DFT results

rhombohedral ScBi2FeO6 [R3] by SevenNet-l3i5 (machine-learned potential) -> V/N 13 Å³ per atom
orthorhombic CuSbF4 [Cmmm] by SCAN (remark: doubtful: it includes the strain energy of another functional's geometry) -> E_form -1.8 eV/atom
NiAs-type NiTe [P63/mmc] by rSCAN -> E_form -0.2 eV/atom [measured: formation enthalpy = -39 kJ/mol (298 K)]
B2NP [R3m], +2.4% uniaxial strain along [0001], other dimensions held by DFT-PBEsol -> mean nearest-neighbour distance 1.700 Å, shortest B–neighbor distance in the first coordination shell 1.599 Å, first-shell B bond distance (max.) 2.010 Å
IrPt2 [Immm] by PET-OMAD-S (machine-learned potential) -> V/N 15 Å³ per atom
trigonal K2Pb2PSb [P3m1], lattice fixed to that of K2Sn2PSb by PET-MAD-S 1.6 (machine-learned potential) -> elastic stiffness constant C44 18.73 GPa, Poisson's ratio from the Hill-averaged bulk and shear moduli 0.266, polycrystalline P-wave velocity 3.094 km/s, transverse sound velocity v_t of the polycrystalline aggregate 1.748 km/s, θ_D from elastic constants 180.5 K
trigonal Pb3Mg3Sb2WO14 [P321] by CHGNet 0.3.0 (machine-learned potential) -> elastic stiffness constant C11 87.92 GPa, elastic stiffness constant C12 56.72 GPa, elastic stiffness constant C13 49.38 GPa, elastic stiffness constant C33 88.96 GPa, elastic stiffness constant C44 9.23 GPa
Hf3Cu4Ge2 [P-62m], +2.4% uniaxial strain along [11-20] by DFT-r2SCAN -> V/N 15 Å³ per atom
tetragonal Tl2Pb2CuO6 [I4/mmm] by vdW-DF-cx (remark: doubtful: it includes the strain energy of another functional's geometry) -> E_form -0.9 eV/atom
sphalerite-type CdTe by DFT-HSE06 -> calculated minimum direct energy gap 1.350 eV [measured: band gap = 1.45 eV (bulk)]
monoclinic InAl2Sb3 [Cm] by rSCAN (remark: doubtful: it includes the strain energy of another functional's geometry) -> E_rel (reference: Cm ordering, 50% unlike pairs) 7.692 meV/atom
orthorhombic Ba3ZrTi2O9 [Pmm2] by rigid-ion Morse (force field) (remark: doubtful) -> V/N 14 Å³ per atom
orthorhombic GeSb2Se2Te2 [Imm2], at p = 2 GPa by DFT-PBE -> calculated band gap E_g 0.0 eV
trigonal PbMg2SSe2 [P-3m1] by PET-OMAD-S (machine-learned potential) -> lowest zone-centre optic mode frequency (negative when imaginary) 67.79 cm^-1
monoclinic Li2TaNbO6 [C2], -0.5% isotropic strain within the (100) plane by DFT-PBEsol -> calculated minimum direct energy gap 3.780 eV
tetragonal Mg3ZnSe4 [P4/mmm] by optB88-vdW -> elastic stiffness constant C13 34.58 GPa, elastic stiffness constant C33 126.8 GPa, elastic stiffness constant C44 42.21 GPa, Poisson's ratio from the Hill-averaged bulk and shear moduli 0.223, polycrystalline P-wave velocity 5.064 km/s, transverse sound velocity v_t of the polycrystalline aggregate 3.025 km/s
tetragonal Li2PbIn [P4/mmm] by SCAN -> V/N 20 Å³ per atom
fct FePt, at p = 1.5 GPa by SCAN -> magnetization M 1.8 μ_B/atom [measured: FePt (P4/mmm) at ambient pressure: net moment = 1.7 μB/atom]
tetragonal SrAl2TiO6 [P4/mmm] by DFT-PBEsol -> density ρ 4.847 g/cc, mean nearest-neighbour distance 1.959 Å, lattice parameter along the a axis 3.659 Å, length of lattice vector c 7.305 Å, average nearest-neighbor distance at the 12-coordinate Ti site 2.470 Å
monoclinic CdMnS2 [C2/m] by DFT-PBEsol -> magnetization M 0.0 μ_B/atom
hexagonal WPI [P-6m2] by rev-vdW-DF2 -> V/N 20 Å³ per atom
cubic SnSe2 [Fd-3m] by PBE+D3 -> V/N 28 Å³ per atom [measured: SnSe2 (P-3m1): volume = 25.74 Å³/atom (diffraction)]
triclinic B4N2AsP [P1], +2% [001] uniaxial strain, lateral dimensions fixed by GFN1-xTB (tight binding) -> near-Fermi-level density of states (DOS, window half-width ≈ 0.2 eV) 0.221 states/eV per atom, energy relative to the unstrained structure 5.301 meV/atom, uniaxial stress σ (positive in tension) 8.109 GPa
rocksalt NaBr by LDA+SOC -> electron band mass 0.30 m₀